- BeCd6S7 in R3: PET-OMAD-S+D3(BJ) (machine-learned potential) volume 22.1 Å³/atom
- WTi2Mo2C5 in R3m: PET-OMat-S (machine-learned potential) volume 10.3 Å³/atom
- C18H4Cl4As4S4 in P-1: r2SCAN+D3(BJ) volume 15.9 Å³/atom
- Ti2GaC in R3m, uniaxial strain ∥ [1-100]: +1%: PBEsol volume 13.4 Å³/atom
- LiH3N3C3Se3Cl in R3m, at 2 GPa: HSE06+D3 volume 16.4 Å³/atom
- Heusler AuAgZn2: vdW-DF-cx volume 15.4 Å³/atom; vs expt.: volume 15.60 Å³/atom (diffraction)
- In6P3AsSb2 in P3m1, +1% uniaxial strain along [0001]: PET-OMat-S (machine-learned potential) volume 30.4 Å³/atom
- BaCu2S2 in I4/mmm: LDA volume 17.9 Å³/atom; vs expt.: BaCu2S2 (Pnma): volume 19.67 Å³/atom (diffraction)
- MnNi5Cu2 in I4/mmm: PET-OMat-S (machine-learned potential) volume 11.2 Å³/atom
- RbTe in P-62m, P = 1 GPa: CHGNet 0.3.0 (machine-learned potential) volume 43.5 Å³/atom
- C4N5S3 in P-1, at 4.5 GPa: r2SCAN+rVV10 volume 11.5 Å³/atom; vs expt.: C4N5S3 (P21/c) at ambient pressure: volume 13.66 Å³/atom (293 K, diffraction)
- MoCu8 in I4/mmm: PBEsol volume 11.9 Å³/atom
- B2Br3I3 in Pm, at 2 GPa: vdW-DF3-opt1 volume 28.7 Å³/atom
- SiSbTe3 in Cm, 63% unlike-species pairs, Cm ordering: r2SCAN+rVV10 volume 29.6 Å³/atom
- K3Rb3H4Cl2 in C2: HISS volume 28.3 Å³/atom
- CaAgAs in P-62m: LDA volume 19.9 Å³/atom; vs expt.: volume 21.32 Å³/atom (diffraction)
- VTe2 in R3m, P = 0.5 GPa: optPBE-vdW volume 26.3 Å³/atom; vs expt.: VTe2 (C2/m) at ambient pressure: volume 24.47 Å³/atom (diffraction)
- PtI2Br in C2/c, biaxially strained by +1% in the (001) plane: r2SCAN volume 33.8 Å³/atom
- Li2PbGeS3Se in Cm, 50% unlike-species pairs, Cm ordering: PET-OMat-S (machine-learned potential) volume 22.2 Å³/atom
- TiNiAl3 in P3m1: PBEsol volume 15.7 Å³/atom
- Cs2CrClBr5 in I4mm: PBEsol volume 31.6 Å³/atom
- Cr2InTaO6 in R3: HSE06 (remark: doubtful: this method may have relaxed the cell to another structure than the given one) volume 11.7 Å³/atom
- AsN9 in R-3: rev-vdW-DF2 volume 14.8 Å³/atom
- In4Se3S in P3m1: r2SCAN+D3(BJ) volume 28.8 Å³/atom
- TaW2Mo8 in C2/m: PBEsol volume 15.6 Å³/atom
- NiAg6 in R-3m: r2SCAN volume 16.4 Å³/atom
- SnSi7C2 in Cm, biaxially strained by -1.6% in the (001) plane: MACE-MPA-0 (machine-learned potential) volume 16.9 Å³/atom
- hexagonal WSi2 in P6_222, uniaxial strain ∥ [0001]: +2%: SCAN volume 13.3 Å³/atom; vs expt.: unstrained WSi2 (I4/mmm): volume 13.48 Å³/atom (diffraction)
- Al6MoO12 in R-3: r2SCAN volume 9.0 Å³/atom
- W in I4/mmm: BLYP volume 17.1 Å³/atom; vs expt.: W (Im-3m): volume 15.85 Å³/atom (diffraction)
- Sc3Pd2Hg in P4/mmm: PET-OMat-S (machine-learned potential) volume 19.5 Å³/atom
- LaSnO2Br in I4mm: revTPSS volume 20.2 Å³/atom